First-principles data

V4W2ZrHfGe4 (#107) | HSE06 (remark: without LO-TO splitting) | highest zone-center phonon 348 cm⁻¹
ScNa3O3 (#221) | PET-OMAD-S (machine-learned potential) (remark: without LO-TO splitting) | highest zone-center phonon 455 cm⁻¹
AuPdRhLa (#47) | PET-OMAD-S (machine-learned potential) | volume 18 Å³ per atom
alpha-cristobalite SiO2 | PBEsol | volume 15 Å³ per atom; vs measured: volume 14.40 Å³/atom (338 K, diffraction)